{"compound": "FePO4", "space_group": "I4_1md, tetragonal", "method": "r²SCAN+U", "maximum local magnetic moment [Bohr magnetons]": 3.95, "μ0M [T]": 0.00, "energy of the lowest non-ferromagnetic order relative to the ferromagnetic state [meV per magnetic atom]": -68.9, "experiment": "FePO4 (Pnma): ordered moment = 4.15 μB (for Fe, at 2 K, by neutron diffraction, on a powder)"}
{"compound": "ZrTi2O5", "space_group": "C2/m, monoclinic", "method": "r²SCAN+U", "maximum local magnetic moment [Bohr magnetons]": 0.64, "μ0M [T]": 0.00}
{"compound": "CuMnInO4", "space_group": "P2/m, monoclinic", "method": "r²SCAN+U", "maximum local magnetic moment [Bohr magnetons]": 3.30, "μ0M [T]": 0.00, "energy of the lowest non-ferromagnetic order relative to the ferromagnetic state [meV per magnetic atom]": -35}
{"compound": "PdTiS2", "space_group": "C2/m, monoclinic", "method": "r²SCAN+rVV10", "remark": "the magnetic order is undecided", "maximum local magnetic moment [Bohr magnetons]": 0.17, "μ0M [T]": 0.01, "absolute spin polarisation at the Fermi level [%]": 9, "energy of the lowest non-ferromagnetic order relative to the ferromagnetic state [meV per magnetic atom]": 1}
{"compound": "HfTiSe3", "space_group": "R-3, rhombohedral", "method": "r²SCAN+rVV10", "maximum local magnetic moment [Bohr magnetons]": 0.96, "μ0M [T]": 0.00, "absolute spin polarisation at the Fermi level [%]": 0.00, "energy of the lowest non-ferromagnetic order relative to the ferromagnetic state [meV per magnetic atom]": -18}
{"compound": "Cu2ZnMn(AsO4)2", "space_group": "C2/m, monoclinic", "method": "r²SCAN+U", "maximum local magnetic moment [Bohr magnetons]": 4.23, "μ0M [T]": 0.00, "energy of the lowest non-ferromagnetic order relative to the ferromagnetic state [meV per magnetic atom]": -2.5}
{"compound": "CoAu2Te5", "space_group": "P2/m, monoclinic", "method": "r²SCAN+rVV10", "remark": "the magnetic order is undecided", "maximum local magnetic moment [Bohr magnetons]": 0.13, "μ0M [T]": 0.00, "absolute spin polarisation at the Fermi level [%]": 16, "energy of the lowest non-ferromagnetic order relative to the ferromagnetic state [meV per magnetic atom]": -2}
{"compound": "La2Fe3Ga14", "space_group": "I4mm", "method": "r2SCAN", "maximum local magnetic moment [Bohr magnetons]": 2.35, "μ0M [T]": 0.00, "absolute spin polarisation at the Fermi level [%]": 0.00, "energy of the lowest non-ferromagnetic order relative to the ferromagnetic state [meV per magnetic atom]": -101}
{"compound": "TcMn4OsZn2C", "space_group": "Pmmm, orthorhombic", "method": "r2SCAN", "maximum local magnetic moment [Bohr magnetons]": 3.04, "μ0M [T]": 1.23, "absolute spin polarisation at the Fermi level [%]": 24, "energy of the lowest non-ferromagnetic order relative to the ferromagnetic state [meV per magnetic atom]": 43}
{"compound": "GdIn2O4", "space_group": "P2_1/m, monoclinic", "method": "r2SCAN", "remark": "the magnetic order is undecided", "maximum local magnetic moment [Bohr magnetons]": 6.87, "μ0M [T]": 0.16, "absolute spin polarisation at the Fermi level [%]": 2, "energy of the lowest non-ferromagnetic order relative to the ferromagnetic state [meV per magnetic atom]": -2}
{"compound": "MgFeGa", "space_group": "C2/m", "method": "r2SCAN", "remark": "the magnetic order is undecided", "maximum local magnetic moment [Bohr magnetons]": 2.59, "μ0M [T]": 0.00, "absolute spin polarisation at the Fermi level [%]": 0.00, "energy of the lowest non-ferromagnetic order relative to the ferromagnetic state [meV per magnetic atom]": -3.2}
{"compound": "LaCo3Ga2", "space_group": "P6/mmm", "method": "r2SCAN", "maximum local magnetic moment [Bohr magnetons]": 1.44, "μ0M [T]": 0.00, "absolute spin polarisation at the Fermi level [%]": 0.00, "energy of the lowest non-ferromagnetic order relative to the ferromagnetic state [meV per magnetic atom]": -22}
{"compound": "Cu2PdGeO5", "space_group": "Cmc2_1, orthorhombic", "method": "r2SCAN", "remark": "the magnetic order is undecided", "maximum local magnetic moment [Bohr magnetons]": 0.64, "μ0M [T]": 0.06, "absolute spin polarisation at the Fermi level [%]": 42, "energy of the lowest non-ferromagnetic order relative to the ferromagnetic state [meV per magnetic atom]": -16}
{"compound": "CuZnMnGaO4", "space_group": "I-4, tetragonal", "method": "HSEsol", "remark": "the magnetic order is undecided", "maximum local magnetic moment [Bohr magnetons]": 4.02, "μ0M [T]": 0.61, "energy of the lowest non-ferromagnetic order relative to the ferromagnetic state [meV per magnetic atom]": 0.0}
{"compound": "NdFeSi", "space_group": "P4/nmm, tetragonal", "method": "r2SCAN", "remark": "4f moments left out", "maximum local magnetic moment [Bohr magnetons]": 2.43, "μ0M [T]": 0.00, "absolute spin polarisation at the Fermi level [%]": 0.00, "energy of the lowest non-ferromagnetic order relative to the ferromagnetic state [meV per magnetic atom]": -121, "experiment": "saturation moment per atom = 0.467 μB (PbFCl type)"}
{"compound": "Ru3Pd", "space_group": "R-3m", "method": "r2SCAN", "remark": "the magnetic order is undecided", "maximum local magnetic moment [Bohr magnetons]": 0.43, "μ0M [T]": 0.06, "absolute spin polarisation at the Fermi level [%]": 15, "energy of the lowest non-ferromagnetic order relative to the ferromagnetic state [meV per magnetic atom]": 3}
{"compound": "YCoHfN3", "space_group": "Cm, monoclinic", "method": "r2SCAN", "maximum local magnetic moment [Bohr magnetons]": 2.10, "μ0M [T]": 0.00, "energy of the lowest non-ferromagnetic order relative to the ferromagnetic state [meV per magnetic atom]": -12}
{"compound": "NaTiHg", "space_group": "P4/nmm, tetragonal", "method": "r2SCAN", "maximum local magnetic moment [Bohr magnetons]": 0.83, "μ0M [T]": 0.00, "absolute spin polarisation at the Fermi level [%]": 0.00, "energy of the lowest non-ferromagnetic order relative to the ferromagnetic state [meV per magnetic atom]": -33}
{"compound": "SrCuCrF6", "space_group": "P-31c, trigonal", "method": "r²SCAN+U", "remark": "the magnetic order is undecided", "maximum local magnetic moment [Bohr magnetons]": 2.43, "μ0M [T]": 0.27, "energy of the lowest non-ferromagnetic order relative to the ferromagnetic state [meV per magnetic atom]": 0.0}
{"compound": "Sr2CuNiCoFeN4", "space_group": "P4mm, tetragonal", "method": "r2SCAN", "remark": "the magnetic order is undecided", "maximum local magnetic moment [Bohr magnetons]": 3.01, "μ0M [T]": 0.45, "absolute spin polarisation at the Fermi level [%]": 36, "energy of the lowest non-ferromagnetic order relative to the ferromagnetic state [meV per magnetic atom]": 0.0}
{"compound": "RbFeO2", "space_group": "Cc, monoclinic", "method": "r²SCAN+U", "maximum local magnetic moment [Bohr magnetons]": 3.67, "μ0M [T]": 0.00, "energy of the lowest non-ferromagnetic order relative to the ferromagnetic state [meV per magnetic atom]": -329, "experiment": "RbFeO2 (Pbca): ordered moment = 3.925 μB (for Fe, neutron powder diffraction)"}
{"compound": "NbMn2C2", "space_group": "P-3", "method": "r²SCAN+rVV10", "maximum local magnetic moment [Bohr magnetons]": 2.23, "μ0M [T]": 0.90, "absolute spin polarisation at the Fermi level [%]": 4}
{"compound": "BaCoInO4", "space_group": "P-1", "method": "r²SCAN+U", "maximum local magnetic moment [Bohr magnetons]": 2.87, "μ0M [T]": 0.00, "energy of the lowest non-ferromagnetic order relative to the ferromagnetic state [meV per magnetic atom]": -160}
{"compound": "AgInO(AsO4)", "space_group": "P-1, triclinic", "method": "HSE06+D3", "maximum local magnetic moment [Bohr magnetons]": 0.47, "μ0M [T]": 0.00, "energy of the lowest non-ferromagnetic order relative to the ferromagnetic state [meV per magnetic atom]": -6}